{"formula": "AuHO", "sg": "Aem2", "xc": "optB86b-vdW", "remark": "doubtful: the gap is so narrow that the bands may be inverted", "hole mass (harmonic mean over directions) [m_e]": 0.450}
{"formula": "InBN₂", "sg": "P3m1", "xc": "DFT (LDA)", "hole mass (harmonic mean over directions) [m_e]": 0.393}
{"formula": "PbSrHfSnO₆", "sg": "Pmmm", "case": "at the lattice parameters of BaSrHfSnO₆", "xc": "DFT-PBE", "remark": "doubtful", "hole mass (harmonic mean over directions) [m_e]": 1.602}
{"formula": "gallium scandium oxide GaSc₃O₆", "sg": "R3", "xc": "DFT-PBEsol", "remark": "doubtful", "hole mass (harmonic mean over directions) [m_e]": 1.553}
{"formula": "scandium aluminum niobium oxide ScAlNb₂O₈", "sg": "C222", "case": "+2.4% equibiaxial strain in (010)", "xc": "DFT-r2SCAN", "remark": "doubtful", "hole mass (harmonic mean over directions) [m_e]": 2.887}
{"formula": "bismuth sulfide Bi₂S₃", "sg": "R3̄m", "xc": "PBE+D3(BJ)", "hole mass (harmonic mean over directions) [m_e]": 0.339, "shear modulus (Hill average) [GPa]": 24.20, "Young's modulus (Hill average) [GPa]": 59.95, "elastic constant C11 [GPa]": 95.48, "elastic constant C12 [GPa]": 27.08, "experimental value": "Bi2S3 (Pnma): Young's modulus = 41.5 GPa"}
{"formula": "yttrium gallium aluminum nitride YGa₃Al₂N₆", "sg": "Cm", "xc": "rev-vdW-DF2", "hole mass (harmonic mean over directions) [m_e]": 1.161}
{"formula": "rutile-type VF₂", "case": "under biaxial strain of +1% in the (001) plane, other dimensions fixed", "xc": "mBJ", "hole mass (harmonic mean over directions) [m_e]": 4.707, "largest spin moment on one atom [μB]": 2.761}
{"formula": "PbMgS2", "sg": "R3m", "xc": "DFT (LDA)", "hole mass (harmonic mean over directions) [m_e]": 0.699}
{"formula": "strontium aluminum titanium oxide SrAl₂TiO₆", "sg": "P4/mmm", "xc": "DFT (LDA)", "hole mass (harmonic mean over directions) [m_e]": 0.621}
{"formula": "elpasolite Cs₂LiLaCl₆", "case": "[001]–[110] shear strain: +0.75%", "xc": "vdW-DF-cx", "remark": "doubtful", "hole mass (harmonic mean over directions) [m_e]": 1.801}
{"formula": "strontium bismuth niobium oxide Sr₂BiNbO₆", "sg": "I4/m", "xc": "DFT (LDA)", "hole mass (harmonic mean over directions) [m_e]": 0.433}
{"formula": "lanthanum yttrium lutetium oxide La₂YLuO₆", "sg": "P3m1", "case": "-0.5% uniaxial deformation along [0001]", "xc": "DFT-PBE", "remark": "doubtful", "hole mass (harmonic mean over directions) [m_e]": 1.221}
{"formula": "ordered W₀.₂₅Mo₀.₇₅Se₃", "sg": "Pm", "xc": "rVV10", "hole mass (harmonic mean over directions) [m_e]": 0.442}
{"formula": "LiLaTi2O6", "sg": "P4/mmm", "xc": "DFT-PBEsol", "remark": "doubtful", "hole mass (harmonic mean over directions) [m_e]": 1.221}
{"formula": "calcite CaCO₃", "sg": "R3̄c", "case": "under biaxial strain of +1.6% in the (0001) plane, other dimensions fixed", "xc": "r2SCAN+D4", "hole mass (harmonic mean over directions) [m_e]": 2.784, "energy relative to the unstrained cell [meV/atom]": -5.484, "mean in-plane stress, positive in tension [GPa]": 3.437}
{"formula": "NaLaZr2O6", "sg": "Cm", "xc": "DFT-PBE", "hole mass (harmonic mean over directions) [m_e]": 1.512}
{"formula": "ZrHf2SiO8", "sg": "Pm", "xc": "DFT-r2SCAN", "hole mass (harmonic mean over directions) [m_e]": 2.036}
{"formula": "lithium lanthanum tantalum oxide LiLaTa₂O₇", "sg": "I4̄m2", "xc": "DFT-r2SCAN", "hole mass (harmonic mean over directions) [m_e]": 1.497}
{"formula": "cadmium mercury zinc telluride CdHgZnTe₃", "sg": "Imm2", "xc": "AM05", "hole mass (harmonic mean over directions) [m_e]": 0.100}
{"formula": "cubic LaAlO3", "sg": "Pm-3m", "case": "+0.8% biaxial strain in the (001) plane", "xc": "r2SCAN+rVV10", "remark": "doubtful", "hole mass (harmonic mean over directions) [m_e]": 0.901}
{"formula": "KCO₂", "sg": "Pbam", "case": "[010]–[001] shear strain: +3%", "xc": "DFT-PBE", "remark": "doubtful", "hole mass (harmonic mean over directions) [m_e]": 2.990}
{"formula": "Ge₂HfSnO₆", "sg": "P4/mmm", "xc": "DFT-PBEsol", "remark": "doubtful", "hole mass (harmonic mean over directions) [m_e]": 1.555}
{"formula": "ordered Cs₀.₅Na₀.₅TaO₃", "sg": "P4/mmm", "xc": "LAK", "remark": "doubtful", "hole mass (harmonic mean over directions) [m_e]": 2.671}
{"formula": "ordered MgGe₀.₅Sn₀.₅O₃", "sg": "Cc", "case": "+1.5% equibiaxial strain in (100)", "xc": "r2SCAN+D3(BJ)", "hole mass (harmonic mean over directions) [m_e]": 4.529}
{"formula": "lanthanum aluminum lutetium oxide La₂AlLuO₆", "sg": "P3m1", "xc": "DFT-PBE", "hole mass (harmonic mean over directions) [m_e]": 2.529}
{"formula": "Sn₂WSiO₈", "sg": "R3m", "xc": "LAK", "hole mass (harmonic mean over directions) [m_e]": 3.122}
{"formula": "Ge5SiN8", "sg": "I-4", "xc": "WC", "remark": "doubtful", "hole mass (harmonic mean over directions) [m_e]": 1.420}
{"formula": "hafnium nickel silicide HfNiSi", "sg": "F4̄3m", "xc": "DFT-PBEsol", "hole mass (harmonic mean over directions) [m_e]": 0.687, "shear modulus (Hill average) [GPa]": 93.08, "Young's modulus (Hill average) [GPa]": 236.5, "elastic constant C11 [GPa]": 298.2, "elastic constant C12 [GPa]": 108.5}
{"formula": "Sn3N4", "sg": "P31c", "xc": "PBE+D3", "remark": "doubtful", "hole mass (harmonic mean over directions) [m_e]": 1.511}
{"formula": "Zn6SSe3Te2", "sg": "P3m1", "case": "at 3 GPa", "xc": "DFT-PBE", "hole mass (harmonic mean over directions) [m_e]": 0.237}
{"formula": "barium calcium tungsten oxide Ba₂CaWO₆", "sg": "I4/m", "case": "+1.2% equibiaxial strain in (110)", "xc": "DFT-PBEsol", "remark": "doubtful", "hole mass (harmonic mean over directions) [m_e]": 7.506}